Simulation summary

When orthorhombic Hf2PtPd in Cmmm is calculated with MACE-MPA-0 (machine-learned potential), the VRH shear modulus G is 34.18 GPa, the Young's modulus (Voigt–Reuss–Hill average) is 95.48 GPa, the Poisson's ratio (Voigt–Reuss–Hill average) is 0.397, the vL (polycrystal) is 3.668 km s⁻¹, the transverse wave speed cT in a polycrystalline solid is 1.517 km s⁻¹ and the θD^el is 193.6 K. When trigonal RbTlHfF6 in P312 is calculated with DFT-PBEsol, the calculated lowest direct bandgap is 5.262 eV. As measured, HfSe2 (1T, P-3m1) has a smallest direct gap of 2.02 eV (reflectivity). We ran HSE06+D3(BJ) on HfSe2 in R-3m and found that its calculated lowest direct bandgap is 2.212 eV. When hexagonal Ta2NbSn3Se6 in P-62m is calculated with DFT-r2SCAN, the volume per atom is 24 A^3/atom. Experimentally, CdO (Fm-3m) has a highest zone-centre phonon of 262 cm⁻¹ (rocksalt, infrared measurements). When CdO in Fm-3m is calculated with optB88-vdW (remark: without LO-TO splitting), the ω_max(Γ) is 252 cm⁻¹. We ran r2SCAN-L on TiN (+2.4% isotropic strain within the (111) plane) and found that its electronic DOS in a window of about ±0.2 eV centered on the Fermi energy is 0.458 states/eV per atom, its avg. Fermi velocity vF is 6.469 10⁵ m/s, its energy difference ΔE with respect to the unstrained lattice is 18.36 meV atom⁻¹ and its mean in-plane stress (negative in compression) is 12.79 GPa. We ran PET-OMat-S (machine-learned potential) on rhombohedral NaAg2ScCl6 in R3 and found that its minimum optical phonon frequency ω_min at the Γ point (imaginary modes negative) is 22.75 cm⁻¹. When trigonal MgZn2F6 in P-31m is calculated with WC, the hole eff. mass (directional harmonic avg.) is 2.151 m_e.